Simulation summary

crystal, space group, system, lab value, theory, remark, result
InTe, P-6m2, -, InTe (Fm-3m): volume = 29.22 Å³/atom (diffraction), revPBE+D3, -, volume 36 Å3/atom
InScO3, P63/mmc, on the lattice of ScGaO3, -, PBEsol, -, hole conductivity effective mass (directional harmonic mean) 1.249 m₀
In2B2PSb3, P3m1, -, -, PET-OMAD-S (machine-learned potential), without LO-TO splitting, ω_max(Γ) 646 cm-1
Ga2SbPSe6, -, 2D sheet, -, PBE, doubtful, VBM depth below vacuum 5.2 eV